Fe<sub>2</sub>Tl<sub>3</sub>Cl<sub>9</sub> [P6<sub>3</sub>mc, hexagonal], transition: Curie
functional: r²SCAN+U+rVV10 fit to orders, Monte Carlo
T<sub>C</sub> from J<sub>ij</sub> fitted to energies of spin configurations: 108 K

BiLi<sub>3</sub>N<sub>2</sub> [P-3m1, trigonal]
functional: r2SCAN
ΔE<sub>f</sub>: 0.0 eV per atom

BeLi<sub>2</sub>O<sub>2</sub> [Fdd2, orthorhombic]
functional: r2SCAN
mean atomic volume: 7 Å^3/atom

lithium aluminate [R3m, rhombohedral]
functional: PBE
mean atomic volume: 8 Å^3/atom
measured: LiAlO2 (P41212): volume = 10.43 Å³/atom (345 K, diffraction)

B<sub>3</sub>Se<sub>2</sub>S<sub>3</sub>I [Pnma, orthorhombic], spin-paired calculation
functional: r²SCAN+rVV10
crystal density: 3.03 g/cc
E<sub>coh</sub> per atom: 4.18 eV per atom

β-germanium nitride [P6<sub>3</sub>/m, hexagonal]
functional: DD-r²SCANH with spin-orbit coupling
calculated energy gap: 4.4 eV

SnNaN [P6<sub>3</sub>mc, hexagonal]
functional: optB86b-vdW
total magnetic moment per atom: 0.0 μB/atom

lithium zirconium nitride [P-3m1, trigonal]
functional: DD-RSH-CAM with spin-orbit coupling
calculated energy gap: 3.1 eV

Cu<sub>7</sub>S<sub>6</sub> [R-3m, rhombohedral]
functional: r2SCAN
ΔE<sub>f</sub>: -0.2 eV per atom

V<sub>2</sub>Li<sub>3</sub>O<sub>5</sub> [P-1, triclinic]
functional: r²SCAN+U
remark: the magnetic order is undecided
total magnetic moment per atom: 0.1 μB/atom

Zr<sub>3</sub>O<sub>5</sub>Se [Pmmn, orthorhombic]
functional: r²SCAN+rVV10
total magnetic moment per atom: 0.0 μB/atom

Ni<sub>3</sub>MnN [Pm-3m, cubic], double counting: fixed, kelvin: 600
functional: PBEsol+DMFT at 600 K with a fixed double counting, paramagnetic
DMFT gap in the paramagnetic phase: 0.0 eV
largest long-time local moment (z component, paramagnetic DMFT): 4.0 μB
maximum instantaneous local moment along a single axis (DMFT): 4.12 μB

NbBaO<sub>2</sub>N [Pmc2<sub>1</sub>, orthorhombic]
functional: r²SCAN+rVV10
ΔE<sub>f</sub>: -2.6 eV per atom

Re<sub>2</sub>Ta<sub>3</sub>Hf<sub>9</sub> [P6<sub>3</sub>/mmc, hexagonal]
functional: PBEsol
mean atomic volume: 20 Å^3/atom

KCrVF6 [Pmmm]
functional: r²SCAN+U
ΔE<sub>f</sub>: -3.1 eV per atom

TaRu3C [Pm-3m]
functional: r2SCAN
ΔE<sub>f</sub>: -0.1 eV per atom

molybdenum trioxide-II [P2<sub>1</sub>/m, monoclinic]
functional: r2SCAN
calculated energy gap: 2.4 eV
measured: MoO3 (orthorhombic alpha-MoO3, Pnma): band gap = 3.2 eV

AuSrBaAs [F-43m, cubic]
functional: PBE
total magnetic moment per atom: 0.0 μB/atom

Rh<sub>3</sub>LaB<sub>2</sub> [P6/mmm, hexagonal]
functional: r2SCAN
total magnetic moment per atom: 0.0 μB/atom

Tm2TeO6 [R-3], no spin
functional: r²SCAN+rVV10
crystal density: 6.60 g/cc

RbCoO2 [C2]
functional: r²SCAN+U
ΔE<sub>f</sub>: -1.4 eV per atom

IrNaCs<sub>2</sub>F<sub>6</sub> [Fm-3m, cubic], gap: G0W0, wavelength: 589, thickness: 500
functional: PBE with spin-orbit coupling, by independent particles and with the shift to G0W0's gap, where absorption reaches 1 per μm
optical absorption edge (taken at α = 1 μm⁻¹, SOC included): 6.56 eV

MoCaO<sub>3</sub> [Pnma, orthorhombic]
functional: r²SCANh
E<sub>g</sub> (r2SCANh): 1.15 eV
offset of the lowest direct bandgap above the fundamental bandgap with the r2SCANh hybrid functional: 0.04 eV

aluminum tantalate [C2/m, monoclinic]
functional: PET-OMAD, Reuss's bound at 300 K (on a structure that the potential relaxed and DFT didn't)
Reuss bulk modulus at 300 K from a machine-learning interatomic potential: 183 GPa